First-principles data

monoclinic Tb$_{6}$Co$_{5}$In$_{2}$Ga$_{15}$ (C2/m, monoclinic) was studied in PBE, where its volume equals 18.0 Å³ per atom.
orthorhombic TaNb$_{2}$C$_{3}$ (Immm, orthorhombic) (+0.5% biaxial strain in the (001) plane) was studied in SevenNet-0 (machine-learned potential), where its volume equals 11.4 Å³ per atom.
CuAu-ordered GaP$_{0.5}$As$_{0.5}$ was studied in LDA, where its volume equals 20.7 Å³ per atom.
Within PET-OMAD-S (machine-learned potential), monoclinic Ga$_{2}$Ge$_{2}$O$_{7}$ (C2/c, monoclinic) is found to have a volume of 12.1 Å³ per atom.
Within rigid-ion Morse (force field), monoclinic ordered Sn$_{0.5}$Si$_{0.5}$O$_{2}$ (P2$_{1}$, monoclinic) (remark: doubtful: it relaxed to a cell whose proportions differ from the given one's by over 8%) is found to have a volume of 14.5 Å³ per atom.
Within PET-OMat-S (machine-learned potential), EuTa2O6 (P4/mmm) (-0.8% biaxial strain in the (001) plane) is found to have a volume of 13.9 Å³ per atom. In experiments on unstrained EuTa2O6 (Pmmm), the volume is 13.02 Å³/atom (diffraction).
Within PBE, VZrGe2 (Cmmm) (at 5 GPa) is found to have a volume of 16.2 Å³ per atom.
Within SevenNet-0+D3(BJ) (machine-learned potential), orthorhombic ordered TiSi$_{0.5}$Ge$_{0.5}$O$_{4}$ (Imm2, orthorhombic) is found to have a volume of 9.6 Å³ per atom.